crystal  symmetry  case  theory  remark  result  lab value
Bi2SbTe3  P-3m1, #164  -3% strain applied along the [0001] axis  r2SCAN+D3(BJ)  -  unit-cell parameter a 4.420 Å; lattice constant c 23.75 Å; density ρ 7.624 g cm⁻³; average nearest-neighbor distance 3.073 Å; shortest Te–X distance (X in the first shell) 3.058 Å; largest Te–ligand distance in the first coordination shell 3.251 Å  -
wolframite indium orthotantalate  P2/c, #13  +1% (001) biaxial strain  HSE06  -  unit-cell parameter a 4.888 Å; length of lattice vector b 5.862 Å; lattice constant c 5.123 Å; density ρ 8.142 g cm⁻³; average nearest-neighbor distance 1.965 Å; shortest O–X distance (X in the first shell) 1.895 Å  InTaO4 (wolframite, P2/c): a = 4.826, b = 5.775, c = 5.155 Å (powder XRD, on the paper's own axes)
ZrSiC2  P3m1, #156  +0.75% (0001) biaxial strain  r²SCAN  -  unit-cell parameter a 3.380 Å; lattice constant c 27.29 Å; density ρ 4.406 g cm⁻³; average nearest-neighbor distance 1.968 Å; shortest Si–X distance (X in the first shell) 1.841 Å; largest Si–ligand distance in the first coordination shell 2.031 Å  -
SeS  P1  -  HSE06+D3  doubtful: two programs disagree under rev-vdW-DF2  unit-cell parameter a 4.602 Å; length of lattice vector b 4.652 Å  -
WMo2S4Se2  P-6m2, #187  -  r2SCAN+D3(BJ)  -  unit-cell parameter a 3.212 Å; lattice constant c 19.42 Å; density ρ 6.335 g cm⁻³; average nearest-neighbor distance 2.445 Å  -
Mo2As3  C2/m, #12  +1% strain applied along the [001] axis  r²SCAN  -  unit-cell parameter a 13.52 Å; length of lattice vector b 3.251 Å; lattice constant c 9.761 Å; density ρ 7.898 g cm⁻³; average nearest-neighbor distance 2.511 Å; shortest As–X distance (X in the first shell) 2.478 Å  Mo2As3 (C2/m): b = 3.235, c = 9.643 Å (quoted from ICSD 43184, on the paper's own axes)
ordered Mg0.6Hg0.4Se  I-4m2, #119  +1.5% (001) biaxial strain  HSE06  -  unit-cell parameter a 4.350 Å; lattice constant c 29.34 Å; density ρ 5.199 g cm⁻³; average nearest-neighbor distance 2.614 Å; shortest Se–X distance (X in the first shell) 2.584 Å; largest Se–ligand distance in the first coordination shell 2.677 Å  -
MgV5O12  C2, #5  +2% strain applied along the [100] axis  HSE06  -  unit-cell parameter a 10.20 Å; length of lattice vector b 8.960 Å; lattice constant c 5.774 Å; density ρ 3.181 g cm⁻³; average nearest-neighbor distance 1.716 Å; shortest Mg–X distance (X in the first shell) 2.066 Å  -
Ba2TiRuO6  P4/mmm, #123  -  r²SCAN  -  unit-cell parameter a 3.979 Å; lattice constant c 8.038 Å; density ρ 6.781 g cm⁻³; average nearest-neighbor distance 2.150 Å  -
ordered InTe0.25Se0.25S0.5  P1, #1  60% unlike-species pairs, Cm ordering  HSE06+D3  -  unit-cell parameter a 4.027 Å; length of lattice vector b 6.937 Å; lattice constant c 8.922 Å; density ρ 5.019 g cm⁻³; average nearest-neighbor distance 2.578 Å  -
Fe4CoNi3  P4mm, #99  -  PBEsol  -  unit-cell parameter a 2.437 Å; lattice constant c 14.50 Å; density ρ 8.840 g cm⁻³; average nearest-neighbor distance 2.437 Å; shortest Co–X distance (X in the first shell) 2.437 Å; largest Co–ligand distance in the first coordination shell 2.508 Å  -
elemental selenium  R-3m, #166  at a pressure of 1.5 GPa  r2SCAN+D3(BJ)  -  unit-cell parameter a 3.373 Å; lattice constant c 14.96 Å; density ρ 5.337 g cm⁻³; average nearest-neighbor distance 2.155 Å; mean first-shell distance ⟨R⟩ for the Se site 2.155 Å  Se (phase not stated) at ambient pressure: density = 4.79 g/cm³ (one of several solid forms)
CdSiSe  P3m1  at 1 GPa  r²SCAN  doubtful  unit-cell parameter a 3.703 Å  -
CuIn5  P4/mmm, #123  -  r²SCAN  -  unit-cell parameter a 3.202 Å; lattice constant c 13.57 Å; density ρ 7.610 g cm⁻³; average nearest-neighbor distance 3.009 Å; shortest In–X distance (X in the first shell) 2.817 Å; largest In–ligand distance in the first coordination shell 3.419 Å  -
Hf2FeCo6  C2/m, #12  +2% (010) biaxial strain  PBEsol  -  unit-cell parameter a 4.727 Å; length of lattice vector b 7.885 Å; lattice constant c 6.306 Å; density ρ 11.27 g cm⁻³; average nearest-neighbor distance 2.424 Å; shortest Fe–X distance (X in the first shell) 2.298 Å  -
InGa3BP5  R3m, #160  -  HSE06  -  unit-cell parameter a 3.794 Å; lattice constant c 47.04 Å; density ρ 4.159 g cm⁻³; average nearest-neighbor distance 2.265 Å; shortest P–X distance (X in the first shell) 1.954 Å; largest P–ligand distance in the first coordination shell 2.527 Å  -
CuSiF6  R-3  -  r²SCAN  -  unit-cell parameter a 4.814 Å; lattice constant c 12.90 Å; density ρ 3.957 g cm⁻³; average nearest-neighbor distance 1.736 Å  -
SrBiFeNbO6  R3, #146  -1.5% (0001) biaxial strain  r²SCAN  -  unit-cell parameter a 5.685 Å; lattice constant c 13.87 Å; density ρ 6.947 g cm⁻³; average nearest-neighbor distance 2.054 Å; shortest O–X distance (X in the first shell) 1.900 Å; largest O–ligand distance in the first coordination shell 2.158 Å  -
Ti3WCo2Ge3  Amm2  -  PBEsol  -  unit-cell parameter a 3.484 Å; length of lattice vector b 10.95 Å; lattice constant c 6.607 Å; density ρ 8.743 g cm⁻³; average nearest-neighbor distance 2.441 Å  -
Na4SrTe2F2  P4/mmm  at 1 GPa  r2SCAN+D3(BJ)  -  unit-cell parameter a 4.513 Å; lattice constant c 12.02 Å; density ρ 3.206 g cm⁻³; average nearest-neighbor distance 2.580 Å; shortest Sr–X distance (X in the first shell) 3.191 Å; largest Sr–ligand distance in the first coordination shell 3.191 Å  -
Ru4Cu3Ag2  Imm2  at 4 GPa  r²SCAN  -  unit-cell parameter a 3.839 Å; length of lattice vector b 8.024 Å; lattice constant c 7.869 Å; density ρ 11.11 g cm⁻³; average nearest-neighbor distance 2.573 Å; shortest Ag–X distance (X in the first shell) 2.550 Å  -
YFeIn  C2/m, #12  at a pressure of 2 GPa  PBEsol  -  unit-cell parameter a 12.81 Å; length of lattice vector b 3.787 Å; lattice constant c 5.056 Å; density ρ 7.223 g cm⁻³; average nearest-neighbor distance 2.497 Å; shortest In–X distance (X in the first shell) 2.664 Å  -
manganous sulfide  P42/mnm, #136  at a pressure of 2.5 GPa  PBEsol  -  unit-cell parameter a 6.483 Å; lattice constant c 3.589 Å; density ρ 3.831 g cm⁻³; average nearest-neighbor distance 2.273 Å; shortest Mn–X distance (X in the first shell) 2.273 Å; largest Mn–ligand distance in the first coordination shell 2.277 Å  MnS (α, Fm-3m) at ambient pressure: density = 3.99 g/cm³ (pycnometry)
Cs2TlAs  Amm2, #38  -  r²SCAN  -  unit-cell parameter a 4.464 Å; length of lattice vector b 5.709 Å; lattice constant c 13.97 Å; density ρ 5.085 g cm⁻³; average nearest-neighbor distance 3.319 Å  -